[MACE-MPA-0 (machine-learned potential)] HfZr2MoN4 (space group #5): lowest Γ-point phonon frequency excluding acoustic modes (imaginary reported as negative) = -77.13 cm^-1
[EAM (force field)] WTaPd4 (space group P4/mmm) (remark: doubtful: it relaxed to a cell whose proportions differ from the given one's by over 8%): elastic stiffness constant C11 = 262.0 GPa, elastic stiffness constant C12 = 71.06 GPa, elastic stiffness constant C13 = 128.8 GPa, elastic stiffness constant C33 = 185.9 GPa, elastic stiffness constant C44 = 49.91 GPa
[PET-MAD-S 1.6 (machine-learned potential)] Zr2PtNiSi4 (space group #36), under biaxial strain of +2.25% in the (001) plane: V/N = 16.2 A^3/atom
[r2SCAN-L] AgSnBi2Te4 (space group #10): formation energy from the elements = -0.15 eV atom⁻¹
[HSEsol] Mg2Pt10As3P (space group #5): computed band gap = 0.00 eV
[DFT (PBEsol)] HgMg3STe3 (space group R3m): hole effective mass (harmonic mean over directions) = 0.177 mₑ
[DFT (PBEsol)] ZrSi2 (zirconium disilicide) (space group #63): V/N = 16.3 A^3/atom [measured: volume 16.79 Å³/atom (diffraction)]
[DFT-LDA] C4Br4S3 (space group #2), pressure: 2 GPa: hole effective mass (harmonic mean over directions) = 2.555 mₑ
[MS-B86bl] DyCu2Si2 (space group #139), +2% uniaxial deformation along [001], cell otherwise fixed (remark: doubtful: the cells may be in different spin or electronic states, so their differences needn't come from the stated change): net spin moment = 0.95 μ_B/atom
[RPA@r2SCAN] Ti4AuAsN2 (space group #187): formation energy from the elements = -1.18 eV atom⁻¹
[PET-OMat-S (machine-learned potential)] In3Ag2Co2Sb3 (space group #156), at the lattice parameters of In3Cu2Co2Sb3: B_0 = 107 GPa
[r2SCAN+rVV10] Hf2FePtSb2 (space group #122): hole effective mass (harmonic mean over directions) = 1.179 mₑ
[MS2] Ga4TeSeS2, isolated sheet, uniaxial Δa/a_0 = +0.75%, with a the shortest lattice vector: hole effective mass (harmonic mean over directions) = 0.229 mₑ
[PET-OMat-S (machine-learned potential)] Cr2TiW2N5 (space group #156), under biaxial strain of +1% in the (0001) plane: V/N = 9.7 A^3/atom
[DFT (PBEsol)] PtCoAl (space group #12): polycrystalline P-wave velocity = 5.151 km/s, transverse wave speed c_T in a polycrystalline solid = 2.655 km/s, Θ_D (elastic) = 377.4 K
[r2SCAN meta-GGA] Li12As2BiP (space group Imm2), -1.2% uniaxial strain along [010]: longest center-to-vertex distance in the Bi coordination polyhedron = 2.936 Å, average Poisson strain = 0.026 %
[HSE06 hybrid DFT] Y3NbO7 (space group #63), under biaxial strain of +1.6% in the (001) plane (remark: doubtful): effective mass of electrons = 1.35 mₑ
[HSE06 hybrid DFT] Au7In2Ga2 (space group #12), under biaxial strain of -0.5% in the (001) plane: V/N = 19.9 A^3/atom
[WC] LiZrPdAl (space group #215) (remark: doubtful: it includes the strain energy of another functional's geometry): formation energy from the elements = -0.51 eV atom⁻¹
[GLLB-SC] Cu4ScInAl2S4Se4 (space group C2), +2% biaxial strain in the (100) plane: computed band gap = 2.16 eV
[HSE06 hybrid DFT] Sr2CoIn2O6 (space group C2/m): computed band gap = 1.53 eV
[rev-vdW-DF2] In2ZrSe3 (space group P21/m), -1.2% biaxial strain in the (010) plane: computed band gap = 0.00 eV
[PBEsol+D3(BJ)] CH4N2Se (space group #129), pressure: 2 GPa: hole effective mass (harmonic mean over directions) = 1.536 mₑ
[r2SCAN meta-GGA] Co2Si (dicobalt silicide) (space group #194): near-Fermi-level density of states (DOS, window half-width ≈ 0.2 eV) = 0.742 states/eV per atom